C1 N3 Sc8 (No. 166) by r²SCAN+rVV10 => work of adhesion to MgO(001) by r2SCAN+rVV10 0.53 J/m², energy of the interface with MgO(001) by r2SCAN+rVV10 2.32 J/m², wetting ratio with MgO(001) by r2SCAN+rVV10 0.17
cubic YPt3 (100)/orthorhombic SrZrO3 (010) by r²SCAN+rVV10 => shortest distance across 2.35 Å, interface dipole 1.05 eV
Co3Zr on amorphous HfO2 by DFT (r2SCAN) (remark: a learned potential made the glass; this method failed a lab check: effective work function on HfO₂) => effective work function 3.83 eV
Pt on a BeTe (001) substrate by DFT (r2SCAN) => interface energy -0.762 J/m²
fcc Cu (111)/cubic Mg2Si (111) by r²SCAN+rVV10 (remark: this method failed a lab check: work of separation) => work of separation 1.72 J/m²
MnFe3Si4 (R3), double counting: fixed, kelvin: 600 by r²SCAN+DMFT at 600 K with a fixed double counting => magnetic ions' share of the states at the poorer edge of the gap by DMFT, taken as 0 if there is no gap or a wide band sets it 0.00 %
orthorhombic ZnSb (010)/cubic BaSnO3 (100) by r²SCAN+rVV10 => work of separation 1.15 J/m², shortest distance across 2.01 Å, interface dipole 0.859 eV
face-centered cubic Al (111)/tetragonal La2Pd2O5 (110) by r²SCAN+rVV10 (remark: this method failed a lab check: work of separation) => work of separation 2.29 J/m²
Co4 Ga3 V1 (No. 139) by DFT (r2SCAN) => shear modulus 90 GPa, Young's modulus 232 GPa
Ag in Cu at 450 K by DFT (r2SCAN) => free energy of segregation to grain boundaries -0.385 eV, segregation energy at the deepest site -0.613 eV, volume added per dissolved atom 6.21 Å³
La2 O7 Si2 (No. 14) by DFT (r2SCAN) => volume 14.5 Å³/atom; vs measured: La2 O7 Si2 (P-1): volume 13.17 Å³/atom (diffraction)
Ba2HfO4 (I4/mmm) by DFT (r2SCAN) => shear modulus 62 GPa, Young's modulus 159 GPa
Tl in Cu at 550 K by DFT (r2SCAN) => free energy of segregation to grain boundaries -0.726 eV, segregation energy at the deepest site -1.13 eV, volume added per dissolved atom 12.2 Å³
Fm-3m MgS(100) on P21/c TaON(100) by r²SCAN+rVV10 => work of separation 1.16 J/m², shortest distance across 1.99 Å, interface dipole -1.43 eV
Ia-3 Sc2O3(110) on Ia-3 In2O3(110) by r²SCAN+rVV10 with HSE06 band edges => valence offset (film less substrate) -0.217 eV, conduction offset (film less substrate) 2.87 eV
B1 TbTe (100)/MAX-phase Ti2GaN (10-10) by r²SCAN+rVV10 => work of separation 1.01 J/m², shortest distance across 2.65 Å, contact potential -0.902 eV
hexagonal YGa2 (10-11) deposited on tetragonal MgAs4 (101) by r²SCAN+rVV10 with HSE06 band edges (remark: this method failed a lab check: a barrier's change between two metals on one substrate) => electron barrier 0.659 eV, hole barrier 0.744 eV
rhombohedral BaSiF6 (11-20)/hexagonal MoSe2 (0001) by r²SCAN+rVV10 => work of separation 0.262 J/m², shortest distance across 3.05 Å, interface dipole 0.222 eV
hexagonal Cd (0001)/cubic TiC (100) by r²SCAN+rVV10 => work of separation 1.33 J/m², shortest distance across 2.31 Å, contact potential -0.514 eV
P63/mmc Hf3Al3C5(0001) on P-3m1 AgScSe2(10-10) by r²SCAN+rVV10 (remark: this method failed a lab check: work of separation) => work of separation 1.78 J/m²
cubic BaF2 (110)/tetragonal CuGaTe2 (110) by r²SCAN+rVV10 => work of separation 0.548 J/m², shortest distance across 1.90 Å, interface dipole -2.05 eV
Fe4 Si2 Y1 (No. 58) by DFT (r2SCAN) => computed band gap 0.00 eV
3C-Ag (100) deposited on rhombohedral Ca2AsI (10-14), fit 3 by r²SCAN+rVV10 with HSE06 band edges (remark: this method failed a lab check: a barrier's change between two metals on one substrate) => electron barrier 1.01 eV, hole barrier 1.09 eV
Cr3Ge on Ge(111) by r²SCAN with HSE06 band edges => electron barrier 0.614 eV, hole barrier 0.0389 eV